DFT results

rhombohedral InTiSc2O6 in R3 (under 4 GPa) was studied in GGA-PBEsol, where its volume equals 11.4 Å³ per atom. monoclinic InAg2SeS2 in Cc (ε_biax = +3% in the (001) plane) was studied in SOGGA, where its computed band gap equals 0.00 eV. Within r²SCAN, tetragonal PbCdSeTe in P4/nmm (under 3 GPa) is found to have a computed band gap of 0.15 eV. Within SevenNet-l3i5 (machine-learned potential), Ta8Co in I4/mmm is found to have an elastic constant C44 of 39.22 GPa, a Poisson's ratio (Hill average) of 0.410, a longitudinal speed of sound in a polycrystal of 4.017 km/s, a transverse speed of sound in a polycrystal of 1.569 km/s and an elastic Debye temperature of 204.3 K. monoclinic PbGeAl2F10 in C2 (with the lattice vectors of PbGeGa2F10) was studied in DSH, where its computed smallest direct gap equals 8.695 eV. Within GGA-PBEsol, rhombohedral Pb5Au2 in R-3m is found to have a volume of 28.4 Å³ per atom. Within r²SCAN, monoclinic In2AlCu3Ir6 in C2/m (remark: without LO-TO splitting) is found to have a highest zone-center phonon of 341 cm⁻¹. orthorhombic Cl in Cmce (uniaxial strain ε = +1.5% along [100]) was studied in HSE06+D3 (remark: doubtful: the cell may not be fully relaxed), where its electron effective mass equals 3.88 electron masses. monoclinic TiAlAgS4 in C2 was studied in HSE, where its computed smallest direct gap equals 2.166 eV. Within r²SCAN, trigonal Hg3Be3SeTe5 in P3m1 (uniaxial strain ε = -1% along [0001]) is found to have a mean transverse strain of 0.306 %. orthorhombic VMo3WC5 in Amm2 (uniaxial strain ε = -2% along [001]) was studied in r²SCAN, where its lattice constant a equals 2.810 Å, its lattice constant b equals 2.922 Å, its lattice constant c equals 24.54 Å, its density equals 9.604 g/cm³, its mean distance to the nearest neighbour equals 2.163 Å and its shortest distance from W to its first shell of neighbours equals 2.175 Å. As measured, unstrained Cd2CaP2 (CaAl2Si2 type, P-3m1) has a density of 4.87 g/cm³ (X-ray density, X-ray diffraction). As measured, unstrained Cd2CaP2 (P-3m1) has a = 4.277, c = 7.031 Å (diffraction). Within GGA-PBEsol, trigonal Cd2CaP2 in P-3m1 (ε_biax = +2% in the (0001) plane) is found to have a lattice constant a of 4.337 Å, a lattice constant c of 6.835 Å, a density of 4.875 g/cm³, a mean distance to the nearest neighbour of 2.707 Å, a shortest distance from Cd to its first shell of neighbours of 2.637 Å and a longest distance from Cd to its first shell of neighbours of 3.156 Å. CaLa3Au2Si2 in P1 was studied in GGA-PBEsol, where its formation energy equals -0.70 eV per atom. Within HSE06+D3(BJ), p-chloranil (C6Cl4O2) (under 4.5 GPa) is found to have a lowest optical phonon at the zone centre (negative if imaginary) of 34.27 cm⁻¹. trigonal Pt2SnSSe5 in P3m1 (ε_biax = -3.6% in the (0001) plane) was studied in r2SCAN+D3(BJ), where its energy relative to the unstrained cell equals 32.31 meV/atom and its mean in-plane stress, positive in tension equals -6.545 GPa. hexagonal GaMnNb in P63/mmc was studied in r²SCAN, where its magnetic moment equals 0.90 μB per atom.